1. trigonal TiSnS2Se2 [#156], neutral selenium vacancy (next to 3 Ti), 24-atom supercell: r²SCAN+D3(BJ) theoretical widest gap near the Fermi level 0.337 eV, theoretical gap between filled and empty levels 0.000 eV
2. hexagonal niobium diselenide [#194], isolated sheet, thickness of 4 layers: PBE+D3(BJ) work function 5.59 eV; vs measured: NbSe2 (P63/mmc): work function = 5.9 eV
3. monoclinic ordered GaSe0.25S0.75 [#8], isolated sheet, 1 layer thick: r²SCAN+rVV10 mean electron mass 0.24 m_e
4. Au5Ag, slab cut parallel to the (110) plane, parent-cubic {210} orientation, thickness of about 8 Å, with replacement of the outermost gold by palladium: r²SCAN theoretical band gap 0.00 eV
5. rhombohedral LiNbS3 [#161]: SevenNet-l3i5 (machine-learned potential) lowest optical phonon at the zone centre (negative if imaginary) 54.35 cm⁻¹
6. Sb2Te3 [Immm], (010) surface, 6.3 Å film: PBEsol (remark: doubtful) density of states within about 0.2 eV of the Fermi level 0.587 states/eV per atom
7. monoclinic WGeSi(010) slab [#8], film thickness 9.2 Å: PBEsol theoretical band gap 0.00 eV
8. SnGeRhVTe6, sheet: PBE largest spin moment on one atom 1.924 μB